Simulation summary

DFT-PBEsol gives AlGa3N2As2 (Cmm2) a lattice constant a of 7.113 Å, a lattice constant b of 7.187 Å, a lattice constant c of 5.075 Å, a density of 5.300 g/cm³, a mean distance to the nearest neighbour of 2.100 Å and a shortest distance from Ga to its first shell of neighbours of 2.065 Å.
DFT-PBEsol predicts that elemental gallium-I has a lattice constant a of 4.474 Å, a lattice constant c of 4.481 Å, a density of 6.087 g/cm³ and a mean distance to the nearest neighbour of 2.480 Å. Measurements on it find a = 4.52 Å (A11, 293 K, on the paper's own axes) and a density of 5.9 g/cm³ (α).
DFT-r2SCAN gives WTaN2 (Cm) (+1.6% biaxial strain in the (001) plane) a lattice constant a of 17.16 Å, a lattice constant b of 3.160 Å, a lattice constant c of 5.534 Å, a density of 13.05 g/cm³, a mean distance to the nearest neighbour of 2.022 Å and a shortest distance from Ta to its first shell of neighbours of 2.009 Å.
DFT-PBE gives Ga4ScYN6 (Cm) a lattice constant a of 5.860 Å, a lattice constant b of 10.18 Å, a lattice constant c of 5.272 Å, a density of 5.248 g/cm³, a mean distance to the nearest neighbour of 2.004 Å and a β of the conventional cell of 90.14 °.
PBE+D3(BJ) predicts that CuC2N2S2 (P-1) has a lattice constant a of 3.819 Å, a lattice constant b of 5.530 Å, a lattice constant c of 5.987 Å, a density of 2.545 g/cm³ and a mean distance to the nearest neighbour of 1.408 Å. Experimentally, it has a = 3.916, b = 5.656, c = 6.068 Å (triclinic chain structure, 295 K, synchrotron powder XRD, on the paper's own axes) and a density of 2.356 g/cm³.
DFT-PBEsol gives Al2AgCo (P4/mmm) (no spin) a lattice constant a of 2.842 Å, a lattice constant c of 6.729 Å, a density of 6.745 g/cm³ and a mean distance to the nearest neighbour of 2.539 Å.
PBE+D3(BJ) predicts that 1T-hafnium(IV) selenide has a lattice constant a of 3.715 Å, a lattice constant c of 6.067 Å, a density of 7.704 g/cm³, a mean distance to the nearest neighbour of 2.669 Å, a shortest distance from Hf to its first shell of neighbours of 2.669 Å and a longest distance from Hf to its first shell of neighbours of 2.669 Å. When HfSe2 (P-3m1) is measured, a = 3.748 Å (CdI2 type) and the density is 7.46 g/cm³.
DFT-PBE gives InGa3As4 (P-43m) a lattice constant a of 5.860 Å, a density of 5.147 g/cm³ and a mean distance to the nearest neighbour of 2.523 Å.
DFT-PBEsol predicts that SnGeSe2 (P4/mmm) has a lattice constant a of 4.076 Å, a lattice constant c of 5.765 Å, a density of 6.055 g/cm³ and a mean distance to the nearest neighbour of 2.882 Å.
DFT-r2SCAN gives Si4GeSn3 (Cm) (-3% biaxial strain in the (001) plane) a lattice constant a of 13.52 Å, a lattice constant b of 4.014 Å, a lattice constant c of 7.346 Å, a density of 4.559 g/cm³, a mean distance to the nearest neighbour of 2.460 Å and a shortest distance from Sn to its first shell of neighbours of 2.533 Å.
DFT-PBE predicts that chromous orthosilicate (Fddd) (+1.5% uniaxial strain along [001]) has a lattice constant a of 5.709 Å, a lattice constant b of 9.889 Å, a lattice constant c of 11.24 Å, a density of 4.106 g/cm³, a mean distance to the nearest neighbour of 1.752 Å and a shortest distance from Si to its first shell of neighbours of 1.649 Å. Measurements on Cr2SiO4 (Fddd) find a = 5.7, b = 9.585, c = 11.165 Å (diffraction, on the paper's own axes).
DFT-PBEsol predicts that CoCu (Cmmm) has a lattice constant a of 2.602 Å, a lattice constant b of 4.037 Å, a lattice constant c of 4.175 Å, a density of 9.273 g/cm³, a mean distance to the nearest neighbour of 2.402 Å and a shortest distance from Cu to another atom of 2.402 Å.
DFT-PBEsol gives Cu5Ni4Co (P-6m2) (-0.75% biaxial strain in the (0001) plane) (remark: doubtful) a lattice constant a of 2.439 Å, a lattice constant c of 20.59 Å, a density of 9.566 g/cm³, a mean distance to the nearest neighbour of 2.439 Å, a shortest distance from Co to its first shell of neighbours of 2.439 Å and a longest distance from Co to its first shell of neighbours of 2.496 Å.
DFT-PBE gives HfTi3Ge2Si6 (P2) (-0.75% biaxial strain in the (001) plane) a lattice constant a of 4.894 Å, a lattice constant b of 8.405 Å, a lattice constant c of 5.023 Å, a density of 5.847 g/cm³, a mean distance to the nearest neighbour of 2.597 Å and a shortest distance from Si to its first shell of neighbours of 2.576 Å.
DFT (LDA) gives In2Si2O7 (C2/m) (-1.5% biaxial strain in the (100) plane) a lattice constant a of 6.641 Å, a lattice constant b of 8.431 Å, a lattice constant c of 4.634 Å, a density of 5.203 g/cm³, a mean distance to the nearest neighbour of 1.711 Å and a shortest distance from In to its first shell of neighbours of 2.089 Å. As measured, In2Si2O7 (C2/m) has a = 6.626, b = 8.604, c = 4.707 Å (single crystal, 300 K, single-crystal X-ray diffraction, on the paper's own axes). As measured, unstrained In2Si2O7 (C2/m) has a density of 5112 kg/m³.
DFT-PBE predicts that NiPtSi2 (Pmn21) (-0.8% biaxial strain in the (100) plane) has a lattice constant a of 3.551 Å, a lattice constant b of 5.362 Å, a lattice constant c of 5.798 Å, a density of 9.325 g/cm³, a mean distance to the nearest neighbour of 2.363 Å and a shortest distance from Pt to its first shell of neighbours of 2.357 Å.
DFT-r2SCAN predicts that Ta2NbTi2C5 (R3m) has a lattice constant a of 3.128 Å, a lattice constant c of 38.24 Å, a density of 9.387 g/cm³, a mean distance to the nearest neighbour of 2.203 Å, a shortest distance from C to its first shell of neighbours of 2.184 Å and a longest distance from C to its first shell of neighbours of 2.239 Å.
DFT-PBE gives Zr2LaNaO6 (P4/mmm) (at 4 GPa) a lattice constant a of 4.071 Å, a lattice constant c of 8.314 Å, a density of 5.307 g/cm³, a mean distance to the nearest neighbour of 2.208 Å, a shortest distance from La to its first shell of neighbours of 2.720 Å and a longest distance from La to its first shell of neighbours of 2.879 Å.
DFT-PBEsol gives Mo2Nb2Ta2C3 (C2/m) (-3% biaxial strain in the (001) plane) a lattice constant a of 10.72 Å, a lattice constant b of 2.989 Å, a lattice constant c of 7.282 Å, a density of 11.32 g/cm³, a mean distance to the nearest neighbour of 2.106 Å and a shortest distance from Mo to its first shell of neighbours of 2.100 Å.
PBE+U predicts that Zn2NiBa2F10 (C2/m) has a lattice constant a of 18.79 Å, a lattice constant b of 6.030 Å, a lattice constant c of 8.057 Å and a β of the conventional cell of 111.2 °.
DFT-PBEsol gives cupric selenide (Cmcm) (-1.6% biaxial strain in the (001) plane) a lattice constant a of 3.801 Å, a lattice constant b of 6.896 Å, a lattice constant c of 16.96 Å, a density of 6.387 g/cm³, a mean distance to the nearest neighbour of 2.312 Å and a shortest distance from Se to its first shell of neighbours of 2.233 Å. Experiment gives unstrained CuSe (klockmannite, P63/mmc) a density of 6.122 g/cm³ (298 K, X-ray density).
DFT-PBEsol gives Ni2MnGa (Fm-3m) a lattice constant a of 5.714 Å, a density of 8.617 g/cm³, a mean distance to the nearest neighbour of 2.474 Å, a shortest distance from Ni to its first shell of neighbours of 2.474 Å and a longest distance from Ni to its first shell of neighbours of 2.474 Å. In the lab, it shows a = 5.822 Å (L2_1, single crystal) and a density of 8.22 g/cm³ (L2_1, single crystal, X-ray density from cell with a = 5.805 A, X-ray diffraction).
DFT-PBE predicts that Ni3Fe2CaAs3 (Cmcm) has a lattice constant a of 3.681 Å, a lattice constant b of 12.34 Å and a lattice constant c of 11.78 Å.
r²SCAN+rVV10 gives boron monoarsenide (P63/mmc) (+0.5% biaxial strain in the (0001) plane) a lattice constant a of 3.385 Å, a lattice constant c of 7.515 Å, a density of 3.819 g/cm³, a mean distance to the nearest neighbour of 1.954 Å, a shortest distance from B to its first shell of neighbours of 1.954 Å and a longest distance from B to its first shell of neighbours of 1.954 Å. Measurements on unstrained BAs (zincblende, F-43m) find a density of 5.22 g/cm³ (300 K).
DFT-PBE predicts that SrNi2Ge2 (I4/mmm) (at 6 GPa) has a lattice constant a of 4.112 Å, a lattice constant c of 10.03 Å, a density of 6.857 g/cm³, a mean distance to the nearest neighbour of 2.526 Å, a shortest distance from Sr to its first shell of neighbours of 3.210 Å and a longest distance from Sr to its first shell of neighbours of 4.112 Å. When SrNi2Ge2 (ThCr2Si2 type, I4/mmm) at ambient pressure is measured, a = 4.178, c = 10.252 Å (polycrystal, powder X-ray diffraction).
DFT-PBEsol gives InSc4N5 (R-3m) (+1.5% biaxial strain in the (0001) plane) a lattice constant a of 3.241 Å, a lattice constant c of 38.50 Å, a density of 5.189 g/cm³, a mean distance to the nearest neighbour of 2.258 Å, a shortest distance from In to its first shell of neighbours of 2.314 Å and a longest distance from In to its first shell of neighbours of 2.314 Å.
DFT-PBEsol predicts that Co4NbTa (R-3m) (+1.5% biaxial strain in the (0001) plane) has a lattice constant a of 4.763 Å, a lattice constant c of 22.77 Å, a density of 11.35 g/cm³, a mean distance to the nearest neighbour of 2.472 Å, a shortest distance from Nb to its first shell of neighbours of 2.738 Å and a longest distance from Nb to its first shell of neighbours of 2.902 Å.
DFT-PBEsol gives AuNi3 (Imm2) a lattice constant a of 2.667 Å, a lattice constant b of 8.412 Å, a lattice constant c of 4.344 Å, a density of 12.71 g/cm³, a mean distance to the nearest neighbour of 2.482 Å and a shortest distance from Au to its first shell of neighbours of 2.537 Å.
DFT-PBE gives w-BN (P63mc) (-1.6% uniaxial strain along [11-20]) a lattice constant a of 2.548 Å, a lattice constant c of 4.228 Å, a density of 3.499 g/cm³, a mean distance to the nearest neighbour of 1.553 Å, a shortest distance from N to its first shell of neighbours of 1.553 Å and a longest distance from N to its first shell of neighbours of 1.583 Å. When unstrained BN (wurtzite (B4), P63mc) is measured, a = 2.55, c = 4.215 Å (X-ray powder diffraction). When unstrained BN (wurtzite, P63mc) is measured, the density is 3.47 g/cm³ (calculated from X-ray data).
DFT-PBEsol gives LiZn2 (P6/mmm) a lattice constant a of 4.346 Å, a lattice constant c of 2.634 Å, a density of 5.307 g/cm³ and a mean distance to the nearest neighbour of 2.551 Å.
DFT-PBEsol gives Ag7LiO4 (C2/m) (-1.5% biaxial strain in the (100) plane) a lattice constant a of 6.565 Å, a lattice constant b of 6.693 Å, a lattice constant c of 8.997 Å, a density of 6.940 g/cm³, a mean distance to the nearest neighbour of 1.972 Å and a shortest distance from Ag to its first shell of neighbours of 2.034 Å.
DFT-PBEsol predicts that hexagonal lanthanum sesquioxide (P-3m1) has a lattice constant a of 3.905 Å, a lattice constant c of 6.036 Å, a density of 6.789 g/cm³, a mean distance to the nearest neighbour of 2.418 Å, a shortest distance from O to its first shell of neighbours of 2.348 Å and a longest distance from O to its first shell of neighbours of 2.697 Å. Measurements on it find a = 3.93, c = 6.139 Å (powder X-ray diffraction) and a density of 6500 kg/m³.